DFT results

At the TPSS level, Pb₂SSe (R-3m) ((0001) biaxial strain, ε = +1.5%) shows an atomic volume of 28.4 Å³ per atom.
At the SevenNet-0 (machine-learned potential) level, HfVO4 (Cmmm) shows an atomic volume of 11.5 Å³ per atom.
According to PBE, Ge₃Si₃N₈ (P-6) ((0001) biaxial strain, ε = -1%) has an atomic volume of 11.4 Å³ per atom.
According to MACE-MPA-0+D3(BJ) (machine-learned potential), YAH (yttrium orthoaluminate) has an atomic volume of 11.9 Å³ per atom. In the lab, it shows a volume of 12.34 Å³/atom (diffraction).
According to PBE, K₃SbTe₄ (R3c) has an atomic volume of 40.7 Å³ per atom.
According to PET-OMat-S (machine-learned potential), SnMnLa₂O₆ (C2/m) has an atomic volume of 14.0 Å³ per atom.
At the vdW-DF-cx level, VTa₂P₃ (P-6) shows an atomic volume of 16.9 Å³ per atom.
At the PET-OMAD-S (machine-learned potential) level, hafnium digermanide (HfGe₂) (Fddd) shows an atomic volume of 17.3 Å³ per atom. When HfGe2 (Cmcm) is measured, the volume is 18.03 Å³/atom (diffraction).
According to PET-MAD-S 1.6 (machine-learned potential), MoNb₇ (Pm-3) has an atomic volume of 18.0 Å³ per atom.
According to LDA, WSeTe (P-3m1) has an atomic volume of 21.9 Å³ per atom.
At the LDA level, marcasite-type iron diselenide (Pnnm) (uniaxial strain ∥ [001]: -1.5%) (remark: doubtful) shows an atomic volume of 15.6 Å³ per atom. Measurements on unstrained FeSe2 (Pnnm) find a volume of 16.58 Å³/atom (diffraction).
According to PBE+D3(BJ), Sn4S5Se3 (Cm) has an atomic volume of 23.8 Å³ per atom.
At the r²SCAN level, ZnPbS₂ (P3m1) shows an atomic volume of 26.2 Å³ per atom.
At the PBE+D3(BJ) level, ScB₅N₆ (P3m1) shows an atomic volume of 10.5 Å³ per atom.
According to PBEsol, Ga₂Ni₂TaSc (Pmc2₁) has an atomic volume of 14.5 Å³ per atom.
At the PBE level, In2PAs (R3m) shows an atomic volume of 28.0 Å³ per atom.
At the PET-OMat-S (machine-learned potential) level, niobium(V) oxide (Nb₂O₅) (Pmm2) shows an atomic volume of 13.0 Å³ per atom. Experimentally, Nb2O5 (C2/c) has a volume of 11.91 Å³/atom (diffraction).
At the GFN1-xTB (tight binding) level, Si₅CGe₄ (I-4m2) ((001) biaxial strain, ε = +1%) shows an atomic volume of 20.3 Å³ per atom.
At the PBEsol level, PbGe₃Se₄ (Cm) ((010) biaxial strain, ε = +1%) shows an atomic volume of 24.0 Å³ per atom.
According to PET-MAD-S 1.6 (machine-learned potential), MoWNb₂ (Pmm2) has an atomic volume of 16.9 Å³ per atom.
At the GFN1-xTB (tight binding) level, Ag₆MgCl₈ (Fm-3m) ((110) biaxial strain, ε = +1.6%) shows an atomic volume of 22.4 Å³ per atom.
According to PBEsol, ScBP₂ (P-3m1) has an atomic volume of 14.7 Å³ per atom.
According to MACE-MPA-0 (machine-learned potential), Hg₂LiSi₂ (P4/mbm) has an atomic volume of 19.9 Å³ per atom.
According to PBEsol, HfZrO4 (P-4m2) (at 12 GPa) has an atomic volume of 10.4 Å³ per atom.